SevenNet-0 (machine-learned potential) gives NbMn3Pd12 (space group P4/mmm, tetragonal) a lowest zone-center optical phonon frequency (negative if imaginary) of 45.71 cm^-1. PBEsol gives TiIr2B4 (space group Immm, orthorhombic) a lattice parameter a of 3.157 angstrom, a unit cell dimension b of 3.282 angstrom, a cell parameter along the c axis of 12.66 angstrom, a ρ of 12.04 g cm⁻³ and an average nearest-neighbor distance of 2.001 angstrom. PET-MAD-S 1.6+D3(BJ) (machine-learned potential) gives CHN5O3 (space group Cc) a cell volume per atom of 11.0 Å³ per atom. Measurements on it find a volume of 11.22 Å³/atom (173 K, diffraction). B1WC gives ordered LaIn0.25Ga0.75O3 (space group P-1, triclinic) a calculated smallest direct gap of 4.931 eV. r2SCAN gives CrCoCuSn (space group P4/nmm, tetragonal) (remark: doubtful: it includes the strain energy of another functional's geometry) an E_form of 0.11 eV per atom. vdW-DF2 gives CeOF (space group P4/nmm, tetragonal) a cell volume per atom of 14.5 Å³ per atom. HSE06 predicts that Ca3GeO5 (space group P-43m) has an average electron effective mass of 0.42 m_0. r2SCAN predicts that Pt3RhCo6 (space group P3m1, trigonal) has a N(E) within ~0.2 eV of E_F of 0.779 states/eV per atom, an electron spin polarization in an energy window around E_F of -53.40 % and a largest atomic spin magnetic moment of 2.084 μB. WC predicts that Zn3Hg3S5Se (space group P1, triclinic) has a calculated bandgap energy of 0.66 eV. r²SCAN+rVV10 gives Li4H16PN3C4O12 (space group P1, triclinic) (remark: doubtful: it includes the strain energy of another functional's geometry) an E_form of -0.78 eV per atom. MACE-MPA-0 (machine-learned potential) predicts that Ti7GaN2 (space group Fm-3m, cubic) has an E_form of -0.90 eV per atom. r2SCAN predicts that NbZn2Al (space group P4/mmm, tetragonal) has a B_0 of 136 GPa.